Computed values

When SnSi₂Ge₃ in I4̄m2, tetragonal (+2% strain along [001], no Poisson relaxation) is calculated with LC-ωPBE, the computed band gap E_g is 5.04 eV.

When ordered In₀.₄Ga₀.₄Al₀.₂As in R3m, rhombohedral is calculated with r2SCAN, the average volume per atom is 25.0 A^3/atom.

We ran optB86b-vdW on RePt₂ in Cmcm, orthorhombic and found that its average volume per atom is 15.0 A^3/atom.

When V₄GaSn in P4/mmm, tetragonal is calculated with HSE06, the computed band gap E_g is 0.00 eV.

When BaAg₂Zn in R3̄m, rhombohedral is calculated with PBEsol, the orientation-averaged ρλ product is 14.43 10⁻¹⁶ Ω m², the in-plane ρλ product is 12.07 10⁻¹⁶ Ω m², the out-of-plane (c-axis) ρλ product is 23.68 10⁻¹⁶ Ω m², the isotropic Poisson ratio (VRH) is 0.315, the polycrystalline longitudinal sound velocity is 3.177 km/s and the S-wave velocity of the polycrystalline material is 1.652 km/s.

We ran r2SCAN+D3(BJ) on CaAgSb in F4̄3m, cubic and found that its average volume per atom is 25.6 A^3/atom. Experimentally, CaAgSb (Pnma) has a volume of 24.75 Å³/atom (diffraction).

We ran PET-OMat-S (machine-learned potential) on Ti₂TaSn in P4/mmm, tetragonal and found that its bulk modulus K is 127 GPa.

When TiMoAuAl in Pmmm is calculated with r2SCAN, the electron-phonon coupling parameter is 0.344 and the electron mean free path λ (300 K) is 6.543 nm.

When LiCuAl2SeTe3 in P1 is calculated with CAM-B3LYP, the average volume per atom is 27.2 A^3/atom.

We ran MACE-MPA-0 (machine-learned potential) on Ba₂ZnAsSb in P2₁/m, monoclinic and found that its formation energy is -0.89 eV atom⁻¹.

We ran Stillinger-Weber (force field) on Cd₃STe₂ in Imm2, orthorhombic (-3% biaxial (001) strain at constant perpendicular cell length) and found that its strain energy is 18.43 meV atom⁻¹ and its mean in-plane stress σ_∥ (positive = tensile) is -3.381 GPa.

When SrCa₂S₃ in P3̄m1, trigonal is calculated with PBEsol (remark: without LO-TO splitting), the top zone-centre optical mode is 307 1/cm.

When Rb₂GeF₄Br₂ in I4/mmm, tetragonal (biaxially strained by +2.25% in the (100) plane) is calculated with PBEsol, the average volume per atom is 25.7 A^3/atom.

We ran PBEsol on Lu₂Si₂O₇ in P2₁/c, monoclinic and found that its elastic Debye temperature θ_D is 477.1 K.

We ran LDA on ZrAuGa in P6₃/mmc, hexagonal and found that its density of states within about 0.2 eV of the Fermi energy is 0.723 states/eV per atom and its energy relative to the F4̄3m phase is -27.69 meV atom⁻¹.

When PdAu7 in Fm-3m is calculated with PET-OMAD-S (machine-learned potential), the bulk modulus K is 168 GPa.

When Hf3ZrGeSi in C2 is calculated with PET-MAD-S 1.6 (machine-learned potential), the formation energy is -0.77 eV atom⁻¹.

When YZr₂Pt₃ in P4/mmm, tetragonal is calculated with r2SCAN, the average volume per atom is 19.8 A^3/atom.

We ran rVV10 on InBr₂Cl in P1, triclinic and found that its lowest q = 0 optical phonon frequency ν_opt (minus sign if imaginary) is 54.64 1/cm.

When Ba₂Y₂LiAg₃ in I4mm, tetragonal is calculated with SOGGA11, the average volume per atom is 31.1 A^3/atom.

We ran PET-MAD-S 1.6+D3(BJ) (machine-learned potential) on Cs₂GeF₂Cl₄ in I4/mmm, tetragonal (P = 1 GPa) and found that its average volume per atom is 25.7 A^3/atom.

We ran PBEsol on K2Te in Fm-3m (+1.5% uniaxial strain along [001]) and found that its average volume per atom is 44.6 A^3/atom. In experiments on unstrained K2Te (Fm-3m), the volume is 46.50 Å³/atom (diffraction).

We ran r2SCAN on W3Ta8Mo in Immm and found that its average volume per atom is 17.2 A^3/atom.

We ran r2SCAN on InAlGaAs₂P in Cm, monoclinic and found that its average volume per atom is 23.8 A^3/atom.